First-principles data

ScInS2 in P63/mmc, -1.5% biaxial strain in the (0001) plane | hybrid DFT (HSE06) | calculated band gap 0.94 eV
CsIO3 in R3m | DFT-LDA | mean atomic volume 17.9 Å^3/atom; vs observed: volume = 20.37 Å³/atom (296 K, diffraction)
rutile GeO2 in P42/mnm, shear strain of +3% between the [001] and [100] directions | hybrid DFT (HSE06) | calculated E_g (direct) 3.841 eV | E(ε) − E(0) 4.120 meV/atom | τ_shear 4.749 GPa; vs observed: unstrained GeO2 (rutile, P42/mnm): band gap = 4.68 eV (10 K, optical absorption)
Al2PN in P-4m2 | DFT-LDA | N(E) within ~0.4 eV of E_F 0.138 states/eV per atom | mixing energy relative to AlP and AlN in the F-43m structure 293.6 meV/atom
Ni5Ag in Cmmm | r2SCAN-L | N(E) within ~0.2 eV of E_F 1.439 states/eV per atom | spin polarisation of the electronic states near the Fermi level -77.29 % | largest local spin magnetic moment μ_spin 0.630 μB
Pd2InF8 in C2/m, +1% uniaxial strain along [010] | HISS | N(E) within ~0.4 eV of E_F 0.100 states/eV per atom | E(ε) − E(0) 0.646 meV/atom | σ (uniaxial, tension positive) 1.480 GPa
MoPt3 in Pmmn, (100) in-plane biaxial strain of +0.8% | DFT (r2SCAN) | N(E) within ~0.2 eV of E_F 0.677 states/eV per atom | E(ε) − E(0) 3.131 meV/atom | average in-plane stress (σ_xx + σ_yy)/2 (tensile > 0) 3.936 GPa
Hf2Ti2P in P-3m1 | MGGAC | calculated band gap 0.00 eV